Task: estimate the DFT (r2SCAN) result for AgMgAsS4 [I-4].
Answer: calculated Eg (direct) 2.212 eV

Task: estimate the HISS result for Zn3S2Te [R3m].
Answer: calculated Eg (direct) 1.688 eV

Q: What does r2SCAN0 give for CuAgZnGeS4 [I-4]?
A: The calculated Eg (direct) is 2.617 eV.

Task: estimate the HLE17 result for Zr3S2Se4 [P-3m1, no. 164].
Answer: calculated Eg (direct) 0.882 eV

Task: estimate the HISS result for Mg2Hg2S3Se [R3m] (-2% biaxial strain in the (11-20) plane).
Answer: calculated Eg (direct) 1.473 eV, energy difference ΔE with respect to the unstrained lattice 5.685 meV/atom and mean biaxial stress (tension positive) -1.825 GPa

Task: estimate the M08-SO result for K2RbH2F [I4/mmm, no. 139] ((001) biaxial strain, ε = +1.5%).
Answer: calculated Eg (direct) 6.735 eV

Q: What does GLLB-SC give for LiRbS [P4/nmm, no. 129]?
A: The calculated Eg (direct) is 6.147 eV.

Q: What does BEEF-vdW give for Na2GeClBr3 [Immm]?
A: The calculated Eg (direct) is 1.515 eV.

Q: What does hybrid DFT (HSE06) give for ZnSn2Cd2Se5 [R3m, no. 160]?
A: The calculated Eg (direct) is 1.102 eV.

Q: What does QSGW give for PbZnF6 [R-3, no. 148] ([1-100] axis strained uniaxially by +3%)?
A: The calculated Eg (direct) is 7.665 eV.

Task: estimate the AM05 result for Sr2Ca2Pb2P2BiSb [Cm, no. 8].
Answer: calculated Eg (direct) 0.465 eV

Task: estimate the DFT (r2SCAN) result for Ga2Al3As5 [Cm] (at 1 GPa).
Answer: calculated Eg (direct) 1.983 eV

Q: What does DD-r2SCANH give for Zn2MgBeS4 [P-42m, no. 111] ((100) biaxial strain, ε = -0.5%)?
A: The calculated Eg (direct) is 4.872 eV.

Task: estimate the M05 result for CaSr2O3 [P-3m1, no. 164].
Answer: calculated Eg (direct) 6.329 eV

Q: What does DD-RSH-CAM give for K6OTe2 [Fm-3m]?
A: The calculated Eg (direct) is 2.733 eV.

Q: What does hybrid DFT (HSE06) give for CdMg3Te4 [P-4m2, no. 115]?
A: The calculated Eg (direct) is 2.712 eV.
In the lab, CdMg3Te4 (alloy, F-43m) shows a band gap of 2.8 eV (film).

Task: estimate the SCAN0 result for ZrCu2Na2Se4 [C2/m, no. 12].
Answer: calculated Eg (direct) 1.253 eV

Task: estimate the rVV10 result for Hg2AsI2 [P-1, no. 2] (at 2 GPa).
Answer: calculated Eg (direct) 1.355 eV

Q: What does hybrid DFT (HSE06) give for HfHgCl6 [R-3, no. 148] ([0001] axis strained uniaxially by +4.5%)?
A: The calculated Eg (direct) is 3.308 eV.

Task: estimate the evGW0@r2SCAN result for BiAl2KO6 [R3, no. 146] (at 8 GPa).
Answer: calculated Eg (direct) 2.053 eV

Task: estimate the rVV10 result for Sr2H4SeS3 [Cm, no. 8] (uniaxial strain ∥ [001]: -3%, transverse dimensions constant).
Answer: calculated Eg (direct) 3.127 eV

Q: What does DD-RSH-CAM give for AlKCs2Cl6 [Fm-3m, no. 225]?
A: The calculated Eg (direct) is 8.098 eV.

Q: What does hybrid DFT (HSE06) give for PbRhTiLi [F-43m, no. 216]?
A: The calculated Eg (direct) is 1.967 eV.

Task: estimate the DD-RSH-CAM result for Zn2Si2PAs3 [C2].
Answer: calculated Eg (direct) 1.815 eV